Simulation summary

rigid-ion Morse (force field) gives Co1 Mg1 O2 [Pmc2_1] (remark: not the ground state; without LO-TO splitting) a top optical phonon of 614 cm⁻¹.
GFN1-xTB (tight binding) predicts that R8 Ge (remark: without LO-TO splitting) has a top optical phonon of 219 cm⁻¹. As measured, Ge (diamond, Fd-3m) has a highest zone-centre phonon of 300.7 cm⁻¹ (single crystal, 298 K, Raman scattering).
DFT (PBEsol) predicts that 3C-SiC [F-43m] (+1.5% biaxial strain in the (001) plane) (remark: without LO-TO splitting) has a top optical phonon of 770 cm⁻¹. Experiment gives unstrained SiC (3C (zinc blende), F-43m) a highest zone-centre phonon of 797.5 cm⁻¹ (292 K, FTIR reflectance).
DFT (PBE) predicts that Al1 Sb1 [Pmmn] (under biaxial strain of +1.6% in the (100) plane, other dimensions fixed) (remark: without LO-TO splitting) has a top optical phonon of 187 cm⁻¹. Experiment gives unstrained Al1 Sb1 (F-43m) a highest zone-centre phonon of 319 cm⁻¹ (infrared reststrahlen reflectivity).
DFT (PBE) predicts that TaAl3 [Pm-3m] (remark: without LO-TO splitting) has a top optical phonon of 327 cm⁻¹.
GFN1-xTB (tight binding) predicts that Cd1 Pb5 Te6 [C2/m] (remark: without LO-TO splitting) has a top optical phonon of 162 cm⁻¹.
DFT (PBEsol) gives orthorhombic Ca2Si ([100], [010] shear strain component = +1.8%) (remark: without LO-TO splitting) a top optical phonon of 264 cm⁻¹.
MACE-MPA-0 (machine-learned potential) predicts that InGaAl2N4 [P3m1] (remark: without LO-TO splitting) has a top optical phonon of 786 cm⁻¹.
r2SCAN meta-GGA predicts that Si5Ge3 [P-43m] (-1.5% uniaxial strain along [110]) (remark: without LO-TO splitting) has a top optical phonon of 481 cm⁻¹.
DFT (PBE) predicts that C2 Nb1 Si1 [P6_3mc] (remark: without LO-TO splitting) has a top optical phonon of 688 cm⁻¹.
r2SCAN+D3(BJ) predicts that CdCl2 [R-3m] (+1.5% biaxial strain in the (0001) plane) (remark: without LO-TO splitting) has a top optical phonon of 230 cm⁻¹.
SevenNet-0 (machine-learned potential) predicts that Al1 Cu2 Ru1 [F-43m] (remark: without LO-TO splitting) has a top optical phonon of 277 cm⁻¹.
PET-OMat-S (machine-learned potential) predicts that Bi2 Pb3 [P-3m1] (remark: doubtful: it relaxed to a cell whose proportions differ from the given one's by over 8%; without LO-TO splitting) has a top optical phonon of 83 cm⁻¹.
DFT (PBEsol) gives ordered InP0.5As0.5 [P-4m2] (under biaxial strain of +2.4% in the (001) plane, other dimensions fixed) (remark: without LO-TO splitting) a top optical phonon of 274 cm⁻¹.
r2SCAN meta-GGA predicts that B2 CoAl (remark: without LO-TO splitting) has a top optical phonon of 350 cm⁻¹.
DFT-LDA gives MoTaS4 [P-6m2] (remark: without LO-TO splitting) a top optical phonon of 454 cm⁻¹.
r2SCAN meta-GGA gives ordered K0.5Na0.5H [P4/mmm] ([110], [001] shear strain component = +4.5%) (remark: doubtful; without LO-TO splitting) a top optical phonon of 840 cm⁻¹.
MACE-MPA-0 (machine-learned potential) gives Ge1 Mg2 O4 Zn1 [Amm2] (remark: without LO-TO splitting) a top optical phonon of 536 cm⁻¹.
DFT-LDA predicts that Cr1 F2 [P2_1/c] (ε_biax = +2.4% in the (100) plane) (remark: without LO-TO splitting) has a top optical phonon of 493 cm⁻¹.
DFT (PBE) gives La1 O7 Sc1 Si2 [C2] (using the LuScSi2O7 cell parameters) (remark: without LO-TO splitting) a top optical phonon of 990 cm⁻¹.
MACE-MPA-0 (machine-learned potential) gives Ni2PCl [P-4m2] (+2% biaxial strain in the (001) plane) (remark: without LO-TO splitting) a top optical phonon of 358 cm⁻¹.
PET-OMat-S (machine-learned potential) predicts that Al1 Bi1 S3 [P2_1/m] (remark: without LO-TO splitting) has a top optical phonon of 408 cm⁻¹.
r2SCAN meta-GGA predicts that TiO2-II [Pbcn] (remark: without LO-TO splitting) has a top optical phonon of 823 cm⁻¹. Measurements on TiO2 (P42/mnm) find a highest zone-centre phonon of 828 cm⁻¹ (300 K, polarised Raman).
MACE-MPA-0 (machine-learned potential) gives Mo2 Nb1 Si6 [C222] (remark: without LO-TO splitting) a top optical phonon of 408 cm⁻¹.